Simulation summary

tetragonal AgInTe2 (I-42m), under biaxial strain of -1% in the (110) plane by vdW-DF2 => volume 39.2 Å³/atom; vs experiment: unstrained AgInTe2 (I-42d): volume 33.02 Å³/atom (diffraction)
Sr2Ru4Si2AsP (Amm2), -1% uniaxial strain along [010] by r2SCAN => volume 18.3 Å³/atom
phase III KNO3 by GW (G₀W₀@PBE) => theoretical smallest direct gap 7.095 eV
cubic RhGa3 (Pm-3m) by PET-OMat-S (machine-learned potential) => volume 15.4 Å³/atom; vs experiment: RhGa3 (Cmc21): volume 15.56 Å³/atom (diffraction)
monoclinic ordered SrZr0.5Ti0.5O3 (C2/m) by rMS-RPBEl => mean electron effective mass 0.74 m_e
tetragonal Sc2AuAg (P4/mmm) by PBEsol => resistivity times mean free path, ρλ (mean over directions) 9.844 10⁻¹⁶ Ω m², resistivity times mean free path, ρλ (in the basal plane) 9.804 10⁻¹⁶ Ω m², resistivity times mean free path, ρλ (along c) 9.924 10⁻¹⁶ Ω m², Poisson's ratio (Hill average) 0.335, longitudinal speed of sound in a polycrystal 4.247 km/s, transverse speed of sound in a polycrystal 2.116 km/s
Ti2HfMoC4 (P2/m) by LAK => density of states within about 0.2 eV of the Fermi level 0.351 states/eV per atom
alpha-Bi, uniaxially strained by +1.5% along [1-100] by r2SCAN (remark: without LO-TO splitting) => highest zone-center phonon frequency 112 cm-1; vs experiment: unstrained Bi (rhombohedral (A7), R-3m): highest zone-centre phonon 98 cm⁻¹ (Raman)
tetragonal VAu4 (I4/mmm), under biaxial strain of +3% in the (001) plane by optB88-vdW => density of states within about 0.2 eV of the Fermi level 0.674 states/eV per atom
tetragonal CaAlNbIr2 (I-4m2) by PET-OMat-S (machine-learned potential) => bulk modulus 131 GPa
rhombohedral MoB3 (R-3m), under biaxial strain of +0.8% in the (0001) plane by r2SCAN => density of states within about 0.2 eV of the Fermi level 0.114 states/eV per atom, energy relative to the unstrained cell 2.234 meV/atom, mean in-plane stress, positive in tension 4.828 GPa
orthorhombic Zn3Cd2In2S8 (F222), under biaxial strain of -3.6% in the (001) plane, other dimensions fixed by r²SCAN+SOC => energy relative to the unstrained cell 24.46 meV/atom, mean in-plane stress, positive in tension -5.092 GPa